Computed values

Crystal & Space group & System & Functional & Remark & Result & expt. \\
\hline
Sr2TiRuO6 & Fm-3m & - & HSE06 & - & max. atomic spin moment m$_{s}$ 1.301 μB & - \\
Sn$_{3}$Si$_{2}$C$_{3}$ & Fmm2 & - & r2SCAN+SOC & - & enthalpy of formation 0.6 eV atom⁻¹ & - \\
TaAsO$_{5}$ & P4/nmm & - & PBEsol & doubtful & harmonic average of the effective mass of holes over crystal directions 2.787 m_e & - \\
SnWS$_{2}$Te$_{2}$ & P3m1 & - & vdW-DF2 & - & enthalpy of formation -0.2 eV atom⁻¹ & - \\
La$_{6}$Sb$_{3}$Se$_{2}$S & C2/m & - & mBEEF & - & DOS within ~0.4 eV of E$_{F}$ 0.497 states/eV per atom & - \\
TaRuCoCu & F$\bar{4}$3m & - & r2SCAN+rVV10 & - & DOS within ~0.2 eV of E$_{F}$ 1.263 states/eV per atom; average electron speed at the Fermi level 2.195 10⁵ m/s & - \\
Pb4HgZnTe6 & P3m1 & - & HSE06 & - & theoretical density 6.215 g/cm^3; mean NN distance 2.919 Å; lattice parameter a 4.506 Å; c-axis length 28.26 Å; average distance from the Pb site to its 4 nearest neighbors 3.189 Å & - \\
Nb$_{5}$VMo$_{2}$ & C2 & -1.5% uniaxial strain parallel to [100] & r2SCAN+rVV10 & - & DOS within ~0.2 eV of E$_{F}$ 0.957 states/eV per atom & - \\
ordered PtS$_{0.75}$Se$_{1.25}$ & P3m1 & (0001)-plane biaxial strain: +3% & rVV10 & without LO-TO splitting & highest phonon wavenumber at q = 0 (without LO–TO splitting) 277 1/cm & - \\
K2NaLiZn2Se4 & C222 & - & PBEsol & - & wavenumber of the lowest-lying optical phonon at the Brillouin zone centre (negative if imaginary) 64.40 1/cm; average electronic part of the relative permittivity 5.391; direction-averaged n(0) 2.322 & - \\
ordered Mg$_{0.5}$Zn$_{0.5}$Se & P$\bar{4}$m2 & at 4 GPa & HSE03 & - & calculated smallest valence-to-conduction band gap at the same k-point 2.939 eV & - \\
NbIr2 & I4/mmm & - & HSE06 & doubtful: it includes the strain energy of another functional's geometry & enthalpy of formation -0.2 eV atom⁻¹ & - \\
EuPtSn$_{2}$Si & I4mm & - & PBEsol & doubtful & DOS within ~0.2 eV of E$_{F}$ 0.638 states/eV per atom & - \\
Sr$_{2}$CrNbO$_{6}$ & C2/m & +1% uniaxial strain parallel to [010] & HSE06 & not the ground state & calculated band gap E$_{g}$ 3.3 eV & unstrained Sr2CrNbO6 (Fm-3m): band gap 2.36 eV (diffuse reflectance) \\
trigonal NaRuF6 & No. 149 & - & PBEsol & - & calculated band gap E$_{g}$ 1.2 eV & - \\
Ba$_{2}$SrCaBi$_{2}$Br$_{2}$ & R3m & - & r2SCAN & - & highest zone-center phonon frequency of the computed cell 151.1 1/cm; mixing enthalpy with respect to R$\bar{3}$m BaCaBiBr and R$\bar{3}$m BaSrBiBr 6.296 meV atom⁻¹ & - \\